{"formula": "Pt5Cu4Sb", "sg": "C2/m, no. 12", "xc": "r2SCAN", "heat of formation [eV atom⁻¹]": -0.13}
{"formula": "KCdInSb2", "sg": "I-4m2, no. 119", "xc": "HSEsol", "heat of formation [eV atom⁻¹]": -0.30}
{"formula": "Li5CuO3", "sg": "Immm, no. 71", "xc": "r2SCANh", "heat of formation [eV atom⁻¹]": -1.69}
{"formula": "CaLuPd6Ge", "sg": "R3m", "xc": "PBEsol", "heat of formation [eV atom⁻¹]": -0.74}
{"formula": "Cs2ZnCl2F2", "sg": "Pnma, no. 62", "xc": "r2SCAN+rVV10", "heat of formation [eV atom⁻¹]": -2.44}
{"formula": "CaAu4Al8", "sg": "I4/mmm, no. 139", "xc": "r2SCAN", "heat of formation [eV atom⁻¹]": -0.33}
{"formula": "HgHfSe2", "sg": "P-3m1, no. 164", "xc": "r2SCAN+rVV10", "heat of formation [eV atom⁻¹]": -1.13}
{"formula": "MnVBr6", "sg": "C2, no. 5", "xc": "r2SCAN+U+rVV10", "heat of formation [eV atom⁻¹]": -0.96}
{"formula": "KNaMoO4", "sg": "P1, no. 1", "xc": "r2SCAN", "heat of formation [eV atom⁻¹]": -2.24}
{"formula": "LiTlGe2O6", "sg": "P-31c, no. 163", "xc": "r2SCAN", "heat of formation [eV atom⁻¹]": -1.64}
{"formula": "stillwellite (CeSiBO5)", "sg": "P31, no. 144", "xc": "r2SCAN+U", "heat of formation [eV atom⁻¹]": -3.33}
{"formula": "Mn2Co", "sg": "Pnma", "xc": "r2SCAN", "heat of formation [eV atom⁻¹]": -0.10}
{"formula": "cubic Laves phase ScNi2", "experimental value": "formation enthalpy = -129 kJ/mol (give or take 0.024, by direct synthesis calorimetry)", "xc": "r2SCAN", "heat of formation [eV atom⁻¹]": -0.49}
{"formula": "MnPdAu", "sg": "Imm2, no. 44", "xc": "r2SCAN", "heat of formation [eV atom⁻¹]": -0.39}
{"formula": "Pb2IF3", "sg": "P-3m1, no. 164", "xc": "PBE", "heat of formation [eV atom⁻¹]": -1.87}
{"formula": "YRh2Ge2", "sg": "I4/mmm, no. 139", "xc": "r2SCAN", "heat of formation [eV atom⁻¹]": -0.96}
{"formula": "K4Fe3Cl12", "sg": "I4/m, no. 87", "xc": "r2SCAN+U+rVV10", "heat of formation [eV atom⁻¹]": -1.60}
{"formula": "SrLaNi4P4", "sg": "P4/mmm, no. 123", "case": "spin polarisation off", "xc": "r2SCAN", "heat of formation [eV atom⁻¹]": -0.96}
{"formula": "BiSn2Se2I3", "sg": "C2/m, no. 12", "xc": "r2SCAN+rVV10", "heat of formation [eV atom⁻¹]": -0.49}
{"formula": "Mn2Fe2Al", "sg": "I4/mmm, no. 139", "xc": "r2SCAN", "heat of formation [eV atom⁻¹]": -0.05}
{"formula": "FeRhIr", "sg": "Amm2, no. 38", "xc": "r2SCAN", "heat of formation [eV atom⁻¹]": -0.10}
{"formula": "LiCu3BrCl3", "sg": "R3m, no. 160", "xc": "r2SCAN+rVV10", "heat of formation [eV atom⁻¹]": -0.88}
{"formula": "LiMnVF6", "sg": "P42nm, no. 102", "xc": "r2SCAN+U", "heat of formation [eV atom⁻¹]": -3.13}
{"formula": "SbCl3", "sg": "I-43m, no. 217", "experimental value": "SbCl3 (Pnma): formation enthalpy = -382.2 kJ/mol (298.15 K)", "xc": "r2SCAN", "heat of formation [eV atom⁻¹]": -0.99}